Compound; Symmetry; System; Functional; Remark; Calculated VBM–CBM gap [eV]; experiment
Ca₄MgTe₃S₂; Imm2; -; r2SCAN; -; 2.10; -
CuAlTe₂; Pm; at 0.5 GPa; HSE06+D3(BJ); doubtful; 1.04; CuAlTe2 (I-42d) at ambient pressure: band gap = 2.06 eV (approximate)
FrCsPb₂F₆; Fm-3m; -; B3LYP; -; 4.52; -
YInO₂S; P4mm; -; rSCAN; -; 2.56; -
orthorhombic RuB₂; -; -; HISS; -; 0.00; band gap = 0 eV (a metal, no gap)
PbBeSnTe₃; Imm2; -; MVS; -; 0.00; -
In₂Ga₄NP₄As; P1; -; HSE06; -; 1.06; -
Sr₄Sb₂O; I4mm; on the lattice of Sr4Bi2O; HSE06; -; 1.62; -
AlBAsSb; Pmm2; -; MGGAC; doubtful: the gap is so narrow that the bands may be crossed or inverted; 0.11; -
ordered In₀.₂₅Ga₀.₇₅N; Amm2; -; r2SCAN0; -; 2.93; In0.25Ga0.75N (alloy, P63mc): band gap = 2.55 eV (film, 105 nm, 295 K, optical transmission)
PbZn₃TeSe₃; Pm; -; HISS; -; 1.90; -
Nb₃Rh; P4/mmm; -; r2SCAN; -; 0.00; Nb3Rh (A15, Pm-3n): band gap = 0 eV (a metal, no gap)
ScAuAg; I4mm; +2% uniaxial strain along [110]; HSE06; -; 0.00; -
CsRbKNaS2; Pmm2; -; HSE06; -; 3.23; -
Pb₆SeSTe₄; C2/m; -; evGW0@r2SCAN; -; 0.97; -
SO3; P21/c; +2.25% biaxial strain in the (001) plane, other dimensions held; r2SCAN+D3(BJ); -; 6.11; -
C₆N₆O₃; P6₃/m; at 1 GPa; DD-r2SCANH; -; 4.81; -
Ag₂Ni₃Zn; P4/mmm; -; r2SCAN; -; 0.00; -
Y2Fe4Si3Ge; Amm2; -1.2% biaxial strain in the (001) plane; HSE06; -; 0.00; -
Sr4N2ClI; R-3m; -; r2SCAN+D4; -; 2.24; -
Y2ScInN4; Cmmm; -3% uniaxial strain along [010]; TASK; -; 1.66; -
CdAlSbTe; R3m; -; DD-RSH-CAM; -; 1.73; -
Rb₄Li₂BiSb; Amm2; -1.5% uniaxial strain along [001]; GW (G0W0 from r2SCAN); -; 1.39; -
LaFeIrSi₂; I-4m2; -; HSE06; -; 0.00; -